DFT results

tetragonal ZnAg₂ (I4/mmm), (100)-plane biaxial strain: -1.2% by optB88-vdW (remark: doubtful: the differences between the cells may be largely numerical noise or rounding; without LO-TO splitting) → highest Γ-point phonon frequency 169 cm⁻¹
monoclinic SrP (C2/m) by vdW-DF2 → density of states within about 0.2 eV of the Fermi energy 0.092 states/eV per atom
hexagonal SrHSBr (P6₃mc) by HSE06+BSE → E_B of the lowest-lying direct exciton 1.090 eV, refractive index at λ = 589 nm from the Bethe–Salpeter equation 1.927
Nb4MoAl (P4/mmm) by PET-MAD-S 1.6 (machine-learned potential) (remark: without LO-TO splitting) → highest Γ-point phonon frequency 307 cm⁻¹
orthorhombic MoV₂O₈ (Cmm2), [001] axis strained uniaxially by -2% by GGA-PBEsol → calculated E_g^dir 1.210 eV
tetragonal AlTaC₂ (P4/mmm) by AM05 → formation energy -0.10 eV atom⁻¹
orthorhombic InAg₂ (Cmcm) by v2-sregTM → density of states within about 0.2 eV of the Fermi energy 0.277 states/eV per atom
Ti3InN (Pm-3m) by optPBE-vdW → mean atomic volume 14.9 Å^3/atom
orthorhombic Li₃NaK₄S₂Se₂ (Fmm2) by GGA-PBEsol → mean atomic volume 23.6 Å^3/atom
NaLiSeO4 (I-4) by LDA (remark: doubtful: it relaxed to a cell whose proportions differ from the given one's by over 8%) → formation energy -1.47 eV atom⁻¹
VIr3 (Pm-3m), at 3 GPa by HSE12+SOC → mean atomic volume 13.5 Å^3/atom; vs measured: VIr3 (Pm-3m) at ambient pressure: volume = 13.85 Å³/atom (diffraction)
Al5As3Sb2 (R3m) by r²SCAN (remark: doubtful) → conduction-band effective mass 0.13 m_e